Calculated properties

Compound & Symmetry & Case & Theory & Result & observed \\
\hline
AsCsMn$_2$S & Cmcm, no. 63 & - & GGA-PBE & largest atomic moment 3.42 μB; magnetisation 0.00 T; lead of parallel spins over the best other order -379 meV per magnetic atom & - \\
CuNaTe & P4/nmm, no. 129 & - & HSE06 hybrid DFT & calculated least direct gap 1.68 eV & - \\
I$_3$RbSb$_2$Sr$_4$ & R-3m, no. 166 & - & r2SCAN meta-GGA & density 4.20 g/cm³; energy above competing phases 4 meV/atom; cohesive energy 3.29 eV/atom & - \\
CuMnP & Pnma, no. 62 & - & GGA-PBE & density 6.51 g/cm³; energy above competing phases 202 meV/atom; cohesive energy 3.85 eV/atom; states at Fermi level 0.11 per eV per atom & - \\
Fe$_4$Ge$_2$Y & P4$_2$/mnm, no. 136 & NSP calculation & r2SCAN meta-GGA & calculated band gap 0.00 eV & - \\
CrK$_2$O$_3$ & Cmc2$_1$, no. 36 & - & r2SCAN+U & density 2.72 g/cm³ & - \\
In2Te3 & Pnnm & - & r2SCAN+rVV10 & volume 36.3 Å³ per atom & In2Te3 (F-43m): volume = 35.18 Å³/atom (diffraction) \\
AgBiO$_2$ & C2/c, no. 15 & - & r2SCAN meta-GGA & formation energy -0.79 eV per atom & - \\
hexagonal Li$_2$O$_2$ & - & - & GGA-PBE & shear modulus 47 GPa; Young's modulus 117 GPa & - \\
AlK$_2$LiSb$_2$ & Ibam, no. 72 & - & GGA-PBE & magnetic moment 0.00 μB per atom & - \\
NbO$_4$V & P2$_1$2$_1$2$_1$, no. 19 & - & HSE06+D3 & volume 11.2 Å³ per atom & - \\
AuYZn & Imm2, no. 44 & - & r2SCAN meta-GGA & volume 20.5 Å³ per atom & - \\
ordered Mg$_{0.5}$Cd$_{0.5}$Se & Cmmm, no. 65 & - & r2SCAN+rVV10 & formation energy -1.04 eV per atom & - \\
BC$_3$La$_3$ & P4/mmm, no. 123 & - & r2SCAN meta-GGA & magnetic moment 0.00 μB per atom & - \\
Ni$_2$O$_6$SbSc & R3, no. 146 & - & r2SCAN meta-GGA & density 5.84 g/cm³; energy above competing phases -7 meV/atom; cohesive energy 5.30 eV/atom & - \\
K$_2$LiLuP$_2$ & Ibam, no. 72 & - & r2SCANh & calculated band gap 2.28 eV & - \\
GaMgN$_3$Si & Cc, no. 9 & - & HSE06 hybrid DFT & volume 10.8 Å³ per atom & - \\
Cu3PdO4 & P2/m & - & r2SCAN meta-GGA & magnetic moment 0.12 μB per atom & - \\
Au$_2$HgSe$_4$Sn & Pc, no. 7 & - & r2SCAN+rVV10 & formation energy -0.18 eV per atom & - \\
Cs6PI3 & R-3c & - & HSE06 hybrid DFT & calculated least direct gap 0.83 eV & - \\
GeRbSb & P6$_3$mc, no. 186 & NSP calculation & r2SCAN+rVV10 & formation energy -0.32 eV per atom & - \\
CoSiZr & Pnma, no. 62 & - & GGA-PBE & volume 14.8 Å³ per atom & - \\
CuKSe & P6$_3$/mmc, no. 194 & - & r2SCAN meta-GGA & volume 24.0 Å³ per atom & volume = 24.06 Å³/atom (diffraction) \\
AuBiK$_2$ & Cmcm, no. 63 & - & r2SCAN+rVV10 & volume 34.3 Å³ per atom & - \\
CrO$_4$V & Pnc2, no. 30 & - & r2SCAN+U & density 4.73 g/cm³ & - \\
Al$_6$Fe$_6$Hf & C2/m, no. 12 & - & r2SCAN meta-GGA & density 6.30 g/cm³; energy above competing phases 10 meV/atom; cohesive energy 4.62 eV/atom; states at Fermi level 0.44 per eV per atom & - \\
CrMn$_2$Te$_3$ & P6$_3$/mcm, no. 193 & - & r2SCAN+rVV10 & largest atomic moment 4.38 μB; magnetisation 0.33 T; size of the spin polarisation at Fermi level 100 %; lead of parallel spins over the best other order -77 meV per magnetic atom & - \\
BaS$_2$Ti & P2$_1$/m, no. 11 & - & r2SCAN meta-GGA & magnetic moment 0.00 μB per atom & - \\
Lu$_2$MgO$_6$Pt & P2$_1$/c, no. 14 & - & r2SCAN meta-GGA & volume 11.2 Å³ per atom & - \\
chalcopyrite CuGaS2 & I-42d & - & r2SCAN meta-GGA & density 4.41 g/cm³; energy above competing phases -79 meV/atom; cohesive energy 3.87 eV/atom & density = 4.38 g/cm³ (chalcopyrite, 298 K) \\
Ag$_5$F$_7$Mg$_2$ & Cmmm, no. 65 & - & r2SCAN meta-GGA & magnetic moment 0.00 μB per atom & - \\
As$_3$LaMg$_3$ & R3m, no. 160 & - & HSE06 hybrid DFT & calculated least direct gap 1.85 eV & - \\